{"compound": "WSTe", "space_group": "#160", "method": "HSE06", "calculated energy gap [eV]": 0.94}
{"compound": "SrTe", "system": "(001)-oriented film, thickness of about 13 Å, with substitution of the outermost Sr by Ba", "method": "HSE06@PBE", "calculated energy gap [eV]": 2.34}
{"compound": "(0001) Lu surface", "space_group": "#194", "system": "film thickness 16.1 Å", "method": "PBEsol+SOC", "calculated energy gap [eV]": 0.00, "measured": "bulk Lu (P63/mmc): band gap = 0 eV (a metal, no gap)"}
{"compound": "(0001) Ni2Ga3 surface", "space_group": "#164", "system": "film thickness 14.8 Å", "method": "PBE", "calculated energy gap [eV]": 0.00}
{"compound": "(001) beta-TaNO surface", "system": "film thickness 7.7 Å", "method": "PBE0@PBE", "calculated energy gap [eV]": 3.86, "measured": "bulk TaNO (P21/c): band gap = 2.4 eV (powder, diffuse reflectance)"}
{"compound": "GeSb2Te4", "space_group": "#160", "system": "free-standing 2D crystal, N = 2 layers", "method": "r²SCAN+rVV10", "remark": "doubtful: so small a gap may close between the k-points", "calculated energy gap [eV]": 0.05}
{"compound": "(010) W2MoGe3Si3 surface", "space_group": "#8", "system": "film thickness 4.6 Å", "method": "PBE", "calculated energy gap [eV]": 0.00}
{"compound": "Pt2GeSi", "space_group": "#11", "method": "optB88-vdW", "calculated energy gap [eV]": 0.00}